First-principles data

- PdRb2Te2 in Immm, +3% equibiaxial strain in (001), other strain components zero: revTPSS calculated bandgap 0.6 eV
- tetragonal rutile tin(IV) oxide: PET-MAD-S 1.6+D3(BJ) (machine-learned potential) (remark: without LO-TO splitting) ω_max(Γ) 767 cm^-1 [measured: highest zone-centre phonon 777 cm⁻¹ (rutile, single crystal, B2g mode)]
- europous oxide in Fm-3m, +0.5% [111] uniaxial strain: LAK atomic volume 17 Å³ per atom [measured: unstrained EuO (Fm-3m): volume 17.01 Å³/atom (diffraction)]
- dinickel germanide in P6_3/mmc, under 1.5 GPa: GGA-PBEsol calculated bandgap 0.0 eV
- TiSi2O6 in C222, -0.8% [010] uniaxial strain: DFT-LDA atomic volume 15 Å³ per atom
- Li6O2ClBr in P4/mmm, -1% biaxial strain in the (001) plane: DFT-LDA calculated smallest direct gap 4.440 eV
- zirconium disulphide in Pca2_1: GFN1-xTB (tight binding) bulk modulus B 71 GPa [measured: ZrS2 (P-3m1): bulk modulus 32.7 GPa (powder, synchrotron XRD without pressure medium)]
- D022 VPd3 in I4/mmm: GGA-PBEsol (remark: not the ground state) atomic volume 14 Å³ per atom [measured: volume 14.34 Å³/atom (diffraction)]